crystal	space group	case	theory	remark	result	experiment
rhombohedral Zn₅S₂Se₂Te	R3m	-	Stillinger-Weber (force field)	-	V/N 23 Å³ per atom	-
cubic KZn₂Ga	F4̄3m	-	PET-MAD-S 1.6 (machine-learned potential)	-	formation energy from the elements 0.3 eV/atom	-
δ-AuSn	P63/mmc	-	DFT (PBEsol)	-	formation energy from the elements -0.2 eV/atom	formation enthalpy -30.5 kJ/mol (at 273 K, by metal solution calorimetry)
tetragonal Pb₂ZrSiO₆	P4mm	-	MACE-MPA-0 (machine-learned potential)	-	formation energy from the elements -2.2 eV/atom	-
rhombohedral Li₄Fe₃NiO₈	R3̄m	-	WC	doubtful	density of electronic states g(E) within roughly 0.4 eV on either side of the Fermi level 0.627 states/eV per atom; spin polarization near the Fermi level -62.53 %	-
orthorhombic CrMnO₄	Cmmm	+2.4% [001] uniaxial strain	MACE-MPA-0 (machine-learned potential)	-	V/N 10 Å³ per atom	unstrained CrMnO4 (Cmcm): volume 12.84 Å³/atom (298 K, diffraction)
Ni2GeSi	Pmn21	+3% uniaxial strain along [100]	PET-OMat-S (machine-learned potential)	-	V/N 13 Å³ per atom	-
monoclinic Li₃MnFe₂O₆	C2/m	-	PBE+U	-	largest single-site spin moment (m_max) 4.260 μB	-
rhombohedral Ti₇CN₆	R3̄m	+2.4% [0001] uniaxial strain	r2SCAN meta-GGA	-	density of electronic states g(E) within roughly 0.4 eV on either side of the Fermi level 0.393 states/eV per atom; elastic strain energy 7.511 meV per atom; applied uniaxial stress (σ > 0 for tension) 10.61 GPa	-
cubic YPtBi	F4̄3m	-	PET-OMat-S (machine-learned potential)	without LO-TO splitting	maximum zone-center phonon frequency (no LO-TO splitting) 153 cm⁻¹	-
Ag7CuNi4Sn4	Pm	-1% biaxial strain in the (010) plane	MACE-MPA-0 (machine-learned potential)	-	elastic strain energy 0.990 meV per atom; average in-plane normal stress (+ tensile, − compressive) -0.968 GPa	-
MnPSe3	C2	-	DFT-LDA	-	magnetic moment 0.0 Bohr magnetons per atom	-
orthorhombic SrCd₂O₃	Cmmm	-	DFT (PBE)	doubtful	density of electronic states g(E) within roughly 0.2 eV on either side of the Fermi level 0.049 states/eV per atom	-
tetragonal SrCdSi₃	I4mm	-	PBE+D3	-	formation energy from the elements -0.1 eV/atom	-
trigonal Pt₂Al₃	P3̄m1	-2.4% isotropic strain within the (0001) plane	DFT (PBEsol)	-	perpendicular strain ε⊥ along the (0001) normal 2.022 %	-
α-Na₂MoO₄	-	-1.5% isotropic strain within the (111) plane	DFT (PBE)	-	lowest ω_opt(Γ) (< 0 if imaginary) 110.8 cm⁻¹; ε∞ (isotropic average) 2.883; isotropically averaged refractive index n(λ → ∞) 1.698; birefringence (ne − no) 0.000	unstrained Na2MoO4 (Fd-3m): refractive index 1.714 (powder, at 589 nm, grain immersion)
monoclinic Mg₃Be₃Zn₂S₈	C2/m	at 4 GPa	DFT (PBE)	-	CBM effective mass 0.40 m_0	-
Ga4TeSe3	P3m1	-1.2% uniaxial strain along [11-20]	PBE+D3(BJ)	-	unit-cell parameter a 3.854 Å; c-axis length 16.16 Å; crystal density 5.181 g/cm3; mean nearest-neighbour distance 2.488 Å; minimum first-shell coordination distance d_min of Ga 2.443 Å; longest center-to-vertex distance in the Ga coordination polyhedron 2.620 Å	-
monoclinic LaScO₃	P2₁/m	-	MACE-MPA-0 (machine-learned potential)	-	V/N 16 Å³ per atom	LaScO3 (Pnma): volume 13.31 Å³/atom (diffraction)
orthorhombic Cd₃SiTe	Pmmm	-	MACE-MPA-0 (machine-learned potential)	doubtful: it relaxed to a cell whose proportions differ from the given one's by over 8%	lowest ω_opt(Γ) (< 0 if imaginary) 10.76 cm⁻¹	-
CdSiNSb	P3m1	+0.75% uniaxial strain along [1-100]	DFT (PBE)	-	lowest ω_opt(Γ) (< 0 if imaginary) 66.04 cm⁻¹	-
defect chalcopyrite CdGa₂Se₄	-	+3% isotropic strain within the (001) plane	DFT-LDA	-	directionally averaged hole effective mass (harmonic mean) 0.266 m_0; elastic strain energy 5.899 meV per atom; average in-plane normal stress (+ tensile, − compressive) 1.232 GPa	-
cubic RbNbO₃	Pm3̄m	at the lattice parameters of KNbO₃	MACE-MPA-0 (machine-learned potential)	-	polycrystalline longitudinal sound velocity 7.775 km/s; speed of sound (shear waves, polycrystal) 4.518 km/s; elastic-constant Debye temperature TD 629.0 K	-
orthorhombic SnGe	Imm2	+2.4% isotropic strain within the (100) plane	DFT (PBEsol)	-	unit-cell parameter a 4.234 Å; b-axis length 4.428 Å; c-axis length 31.38 Å; crystal density 5.400 g/cm3; mean nearest-neighbour distance 2.632 Å; minimum first-shell coordination distance d_min of Ge 2.537 Å	-